First-principles data

In2ZnN (Cmcm) (-3% uniaxial deformation along [100]) was studied in DFT (LDA), where its density of electronic states g(E) within roughly 0.2 eV on either side of the Fermi level equals 0.223 states/eV per atom.
Within DFT (r2SCAN), Rh4Co5 (I4/mmm) is found to have a density of electronic states g(E) within roughly 0.2 eV on either side of the Fermi level of 0.953 states/eV per atom, a spin polarisation near the Fermi level of -47.30 % and a max. atomic spin moment m_s of 2.099 μ_B.
NaCl-type HgTe (under an applied pressure of 2 GPa) was studied in DFT (r2SCAN), where its density of electronic states g(E) within roughly 0.2 eV on either side of the Fermi level equals 0.556 states/eV per atom and its mean magnitude of the group velocity on the Fermi surface equals 8.157 10⁵ m/s.
Within r2SCAN+D3(BJ)+SOC, HfIrGa5 (P4/mmm) is found to have a density of electronic states g(E) within roughly 0.2 eV on either side of the Fermi level of 0.341 states/eV per atom.
Within DFT-PBEsol, LiScTaCoCu2Al3 (Pm) (under biaxial strain of +1.6% in the (001) plane, other dimensions fixed) is found to have a density of electronic states g(E) within roughly 0.2 eV on either side of the Fermi level of 0.725 states/eV per atom, an E_strain of 5.408 meV atom⁻¹ and a mean in-plane stress σ_∥ (positive = tensile) of 3.425 GPa.
Ca3YPt4 (I4/mmm) was studied in hybrid DFT (HSE06), where its density of electronic states g(E) within roughly 0.2 eV on either side of the Fermi level equals 0.270 states/eV per atom, its VRH shear modulus G equals 33.48 GPa, its polycrystalline Young's modulus (Hill) equals 87.88 GPa, its c11 equals 125.7 GPa, its c12 equals 53.27 GPa and its c13 equals 58.31 GPa.
Within hybrid DFT (HSE06), bcc Ag is found to have a density of electronic states g(E) within roughly 0.2 eV on either side of the Fermi level of 0.242 states/eV per atom and a mean magnitude of the group velocity on the Fermi surface of 16.17 10⁵ m/s.
Lu4SnSiS2 (I-4m2) was studied in MS-PBEl, where its density of electronic states g(E) within roughly 0.2 eV on either side of the Fermi level equals 0.189 states/eV per atom.
Within DFT (r2SCAN), Hf2NiSi2 (C2/m) is found to have a density of electronic states g(E) within roughly 0.2 eV on either side of the Fermi level of 0.512 states/eV per atom, a VRH shear modulus G of 91.02 GPa, a polycrystalline Young's modulus (Hill) of 232.8 GPa, a Poisson's ratio from the Hill-averaged bulk and shear moduli of 0.279, a polycrystalline longitudinal elastic wave velocity v_l of 5.411 km s⁻¹ and a transverse elastic wave velocity in the polycrystal of 2.996 km s⁻¹.
LaScPtPdZn4 (Amm2) was studied in DFT (r2SCAN), where its density of electronic states g(E) within roughly 0.2 eV on either side of the Fermi level equals 0.561 states/eV per atom.
Within TM, SbTeO (I4/mmm) is found to have a density of electronic states g(E) within roughly 0.2 eV on either side of the Fermi level of 0.167 states/eV per atom.
ZrTi2C3 (Immm) (+2.4% shear strain between [100] and [001]) was studied in DFT (LDA), where its density of electronic states g(E) within roughly 0.2 eV on either side of the Fermi level equals 0.155 states/eV per atom.
Within r2SCAN+SOC, SrLaRu2Ge2 (P4mm) is found to have a density of electronic states g(E) within roughly 0.2 eV on either side of the Fermi level of 0.694 states/eV per atom.
Within rev-vdW-DF2, Zr4CrN5 (R-3m) is found to have a density of electronic states g(E) within roughly 0.2 eV on either side of the Fermi level of 0.318 states/eV per atom, a spin polarisation near the Fermi level of -17.39 % and a max. atomic spin moment m_s of 2.219 μ_B.
Au5Ag4Sn (P3m1) was studied in hybrid DFT (HSE06), where its density of electronic states g(E) within roughly 0.2 eV on either side of the Fermi level equals 0.232 states/eV per atom.
Rh4Co5Ni (P-6m2) (+1% uniaxial deformation along [11-20]) was studied in BEEF-vdW, where its density of electronic states g(E) within roughly 0.2 eV on either side of the Fermi level equals 1.263 states/eV per atom, its spin polarisation near the Fermi level equals -14.10 % and its max. atomic spin moment m_s equals 1.783 μ_B.
rock-salt NpSe was studied in DFT-PBEsol, where its density of electronic states g(E) within roughly 0.2 eV on either side of the Fermi level equals 3.543 states/eV per atom, its mean magnitude of the group velocity on the Fermi surface equals 1.011 10⁵ m/s, its spin polarisation near the Fermi level equals 84.53 % and its max. atomic spin moment m_s equals 3.595 μ_B. Measurements on NpSe (Fm-3m) find an ordered moment of 1.3 μB (for Np).
Within PBEsol+U, ScZrBi (P4/nmm) is found to have a density of electronic states g(E) within roughly 0.2 eV on either side of the Fermi level of 0.920 states/eV per atom.
VTe2 (P63mc) ((0001) in-plane biaxial strain of +1.5%) was studied in BEEF-vdW, where its density of electronic states g(E) within roughly 0.2 eV on either side of the Fermi level equals 0.861 states/eV per atom, its spin polarisation near the Fermi level equals 78.41 % and its max. atomic spin moment m_s equals 1.395 μ_B.
WC (P4/nmm) was studied in DFT (r2SCAN), where its density of electronic states g(E) within roughly 0.2 eV on either side of the Fermi level equals 0.463 states/eV per atom and its mean magnitude of the group velocity on the Fermi surface equals 7.366 10⁵ m/s.
VW3 (Immm) (under biaxial strain of -2.4% in the (010) plane, other dimensions fixed) was studied in DFT-PBEsol, where its density of electronic states g(E) within roughly 0.2 eV on either side of the Fermi level equals 0.392 states/eV per atom, its mean magnitude of the group velocity on the Fermi surface equals 7.495 10⁵ m/s, its E_strain equals 39.15 meV atom⁻¹ and its mean in-plane stress σ_∥ (positive = tensile) equals -18.17 GPa.
Ag2In5 (C2/m) was studied in OFR2, where its density of electronic states g(E) within roughly 0.2 eV on either side of the Fermi level equals 0.409 states/eV per atom.
YCuNiGe2 (I-4m2) was studied in WC, where its density of electronic states g(E) within roughly 0.2 eV on either side of the Fermi level equals 0.388 states/eV per atom.
Dy3Zn3Si2Ge (P-62m) was studied in DFT (r2SCAN), where its density of electronic states g(E) within roughly 0.2 eV on either side of the Fermi level equals 0.989 states/eV per atom, its spin polarisation near the Fermi level equals -52.49 % and its max. atomic spin moment m_s equals 4.652 μ_B.